Simulation summary

Task: estimate the DFT-r2SCAN result for ZrIr2Pd [P4/mmm].
Answer: ρ_calc 15.44 g/cm3, mean nearest-neighbour distance 2.798 Å, lattice parameter along the a axis 3.999 Å, c lattice constant 3.915 Å and mean distance d_avg of the 12 nearest atoms from the Pd site 2.808 Å

Task: estimate the DFT-HSE06 result for ordered Mg0.2Hg0.4Zn0.4S [C222_1, No. 20].
Answer: ρ_calc 5.223 g/cm3, mean nearest-neighbour distance 2.427 Å, lattice parameter along the a axis 5.657 Å, lattice parameter b 28.49 Å, c lattice constant 5.654 Å and mean distance d_avg of the 4 nearest atoms from the S site 2.458 Å

Q: What does DFT-r2SCAN give for MgLa2CoAu [P4/mmm]?
A: The ρ_calc is 7.171 g/cm3, the mean nearest-neighbour distance is 2.717 Å, the lattice parameter along the a axis is 5.133 Å, the c lattice constant is 4.903 Å and the mean distance d_avg of the 12 nearest atoms from the Au site is 3.576 Å.

Q: What does r2SCAN+D3(BJ) give for C12H8Br2AuN4 [P-1, No. 2]?
A: The ρ_calc is 2.777 g/cm3, the mean nearest-neighbour distance is 1.287 Å, the lattice parameter along the a axis is 7.188 Å, the lattice parameter b is 7.301 Å, the c lattice constant is 7.961 Å and the mean distance d_avg of the 2 nearest atoms from the Au site is 2.097 Å.

Task: estimate the r2SCAN+D3(BJ) result for Nb3TeS5 [P31m].
Answer: ρ_calc 5.056 g/cm3, mean nearest-neighbour distance 2.496 Å, lattice parameter along the a axis 5.905 Å, c lattice constant 6.162 Å and mean distance d_avg of the 6 nearest atoms from the Nb site 2.526 Å

Task: estimate the DFT-r2SCAN result for Ge13C [Imm2, No. 44].
Answer: ρ_calc 5.380 g/cm3, mean nearest-neighbour distance 2.324 Å, lattice parameter along the a axis 3.909 Å, lattice parameter b 27.42 Å, c lattice constant 5.506 Å and average Ge-site bond length (first coordination sphere) 2.412 Å

Q: What does DFT-r2SCAN give for Ti4Ru3Cu [C2/m]?
A: The ρ_calc is 8.028 g/cm3, the mean nearest-neighbour distance is 2.643 Å, the lattice parameter along the a axis is 8.688 Å, the lattice parameter b is 6.125 Å, the c lattice constant is 9.700 Å and the β angle of the conventional unit cell is 116.5 deg.

Q: What does DFT-r2SCAN give for perovskite MgKF3?
A: The ρ_calc is 3.193 g/cm3, the mean nearest-neighbour distance is 2.150 Å, the lattice parameter along the a axis is 3.971 Å and the mean distance d_avg of the 6 nearest atoms from the Mg site is 1.985 Å.
As measured, it has a density of 3.15 g/cm³ (perovskite, single crystal, 293 K, bulk density) and a = 3.978 Å.

Task: estimate the DFT-r2SCAN result for CrWO6 [P4/nmm, No. 129].
Answer: ρ_calc 4.912 g/cm3, mean nearest-neighbour distance 1.750 Å, lattice parameter along the a axis 5.083 Å, c lattice constant 8.684 Å and mean distance d_avg of the 5 nearest atoms from the Cr site 1.781 Å

Q: What does DFT-r2SCAN give for In3AgSb2Se2 [P-4m2, No. 115]?
A: The ρ_calc is 5.607 g/cm3, the mean nearest-neighbour distance is 2.722 Å, the lattice parameter along the a axis is 4.506 Å, the c lattice constant is 12.45 Å and the mean distance d_avg of the 4 nearest atoms from the Sb site is 2.808 Å.

Q: What does DFT-HSE06 give for CuTeBiSe [R3m, No. 160]?
A: The ρ_calc is 6.425 g/cm3 and the mean nearest-neighbour distance is 2.644 Å.

Q: What does DFT-r2SCAN give for ZnSeO4 [I4_1/a, No. 88]?
A: The ρ_calc is 4.726 g/cm3, the mean nearest-neighbour distance is 1.716 Å, the lattice parameter along the a axis is 4.442 Å and the mean distance d_avg of the 4 nearest atoms from the Se site is 1.661 Å.